Calculated properties

CoIr3 (Pm-3m), cell parameters taken from Ir3Rh
functional: rSCAN
remark: doubtful
mean Fermi velocity: 4.013 10⁵ m/s

GaNi8 (I4/mmm)
functional: r²SCAN+rVV10
density of states within about 0.2 eV of the Fermi level: 0.991 states/eV per atom
spin polarisation near the Fermi level: -62.83 %
largest spin moment on one atom: 0.603 μB

Cs2SCl4Br2 (I4/mmm)
functional: HSE06 hybrid DFT
calculated smallest direct gap: 3.003 eV
hole mass (harmonic mean over directions): 1.870 m_e
shear modulus (Hill average): 5.21 GPa
Young's modulus (Hill average): 13.15 GPa
elastic constant C11: 18.22 GPa
elastic constant C12: 4.96 GPa

InTlNa2F6 (R3)
functional: r2SCAN meta-GGA
remark: without LO-TO splitting
highest zone-center phonon frequency: 472 cm-1

Ni5Nb (F-43m), pressurized to 4 GPa
functional: r²SCAN+rVV10
density of states within about 0.2 eV of the Fermi level: 0.705 states/eV per atom

Ti4SiC2As (P-6m2)
functional: r2SCAN meta-GGA
formation energy: -0.96 eV/atom

CuRb3I2 (Immm)
functional: HSE03
remark: without LO-TO splitting
highest zone-center phonon frequency: 74 cm-1

antifluorite Li2O
functional: PET-OMAD-S (machine-learned potential)
remark: without LO-TO splitting
highest zone-center phonon frequency: 536 cm-1
experiment: highest zone-centre phonon = 520 cm⁻¹ (antifluorite, powder, Raman spectroscopy)

Sn2CaBr6 (R-3m)
functional: SOGGA
calculated band gap: 1.94 eV

Ta4ScHf (F-43m)
functional: BEEF-vdW
volume: 20.5 Å³/atom

Na2TlNbO4 (I-42m), -3% biaxial strain in the (001) plane
functional: r2SCAN meta-GGA
remark: without LO-TO splitting
highest zone-center phonon frequency: 814 cm-1

SrAl2Ge2O8 (P-3)
functional: PBEsol+D3
volume: 14.5 Å³/atom

ordered ZnS0.6Te0.4 (C2), +1.5% uniaxial strain parallel to [010]
functional: Stillinger-Weber (force field)
lowest optical phonon at the zone centre (negative if imaginary): 104.7 cm⁻¹

In4TaHf (P4/mmm), +1% (001) biaxial strain
functional: rev-vdW-DF2
density of states within about 0.2 eV of the Fermi level: 0.500 states/eV per atom
energy relative to the unstrained cell: 2.356 meV/atom
mean in-plane stress, positive in tension: 1.591 GPa

CaCoMnGe2 (I-4m2), +0.5% biaxial strain in the (001) plane
functional: DFT (PBEsol)
lattice constant a: 3.946 Å
lattice constant c: 10.45 Å
density: 6.109 g/cm³
mean distance to the nearest neighbour: 2.507 Å
shortest distance from Co to its first shell of neighbours: 2.363 Å
longest distance from Co to its first shell of neighbours: 2.363 Å

RuCrZrTi (P4mm)
functional: r2SCAN meta-GGA
density of states within about 0.2 eV of the Fermi level: 0.785 states/eV per atom
mean Fermi velocity: 3.219 10⁵ m/s
spin polarisation near the Fermi level: -69.90 %
largest spin moment on one atom: 2.301 μB

ordered Sc0.5In0.5N (I4_1/amd), pressurized to 7.5 GPa
functional: r2SCAN meta-GGA
volume: 11.7 Å³/atom

MgCaSeS (Amm2), -2.4% uniaxial strain parallel to [010]
functional: TASK
calculated smallest direct gap: 4.243 eV

AgInTe2 (I-42d)
functional: HSE06 hybrid DFT
volume: 34.2 Å³/atom
experiment: volume = 33.02 Å³/atom (diffraction)

Bi2CaSrO6 (R3), -1.5% (10-10) biaxial strain
functional: rev-vdW-DF2
calculated smallest direct gap: 1.988 eV

CuAg (Pm-3m), cell parameters taken from PdCu
functional: OFR2
calculated band gap: 0.00 eV

BiTlMg (F-43m)
functional: PET-OMat-S (machine-learned potential)
longitudinal speed of sound in a polycrystal: 2.299 km/s
transverse speed of sound in a polycrystal: 1.116 km/s
elastic Debye temperature: 118.8 K

ScGaN2 (Cm)
functional: HSE06 hybrid DFT
remark: without LO-TO splitting
highest zone-center phonon frequency: 713 cm-1

In4PBiSb2 (R3m)
functional: r2SCAN meta-GGA
volume: 33.5 Å³/atom